Calculated properties

| Crystal | Space group | Case | Theory | Remark | Result | lab value |
|---|---|---|---|---|---|---|
| Ag2CdZrSSe3 | #38 | - | DFT (PBEsol) | - | mean atomic volume 26 Å³ per atom | - |
| Ag2CdSiS2Se2 | C2 | +1.6% biaxial strain in the (001) plane | mBJ | - | calculated band gap 1.7 eV | - |
| Ru | - | (0001)-plane biaxial strain: -0.8% | DFT-LDA | - | mean atomic volume 13 Å³ per atom | unstrained Ru (P63/mmc): volume 13.57 Å³/atom (diffraction) |
| Ag2MnSeO6 | #146 | parallel spins | DFT (PBEsol) | - | net magnetic moment μ 0.3 Bohr magnetons per atom | - |
| MnFe6Ga6 | Immm | - | DFT (r2SCAN) | - | lattice parameter a 4.951 Å; cell parameter along the b axis 8.412 Å; length of lattice vector c 8.555 Å; ρ_calc 7.535 g/cm^3; average nearest-neighbour interatomic distance 2.510 Å | - |
| Ta4C5 | I4/m | - | DFT (r2SCAN) | - | mean atomic volume 12 Å³ per atom | - |
| HfSn2PtS8 | #156 | (0001)-plane biaxial strain: +3.6% | hybrid DFT (HSE06) | - | calculated direct gap E_g,dir 2.018 eV; median photon energy of the optical transitions 5.138 eV | - |
| C4H5N3Te | #2 | - | HSE03+SOC | - | calculated band gap 3.3 eV | - |
| MnAl2GeO6 | R3 | on the lattice of MnAl2SnO6 | hybrid DFT (HSE06) | - | G_VRH 90.40 GPa; E_Hill 229.8 GPa; C11 328.4 GPa; C12 130.2 GPa; C13 69.21 GPa; C33 317.4 GPa | - |
| 2H-TaTe2 | - | - | r²SCAN-L | - | electronic DOS in a window of about ±0.2 eV centered on the Fermi energy 0.932 states/eV per atom | - |
| Y4Ir3Au | #123 | pressurized to 1.5 GPa | r²SCAN-L | - | mean atomic volume 21 Å³ per atom | - |
| Cu2NiSn | P4/mmm | -4.5% uniaxial strain along [110] | DFT (PBEsol) | without LO-TO splitting | ω_max(Γ) 273 1/cm | - |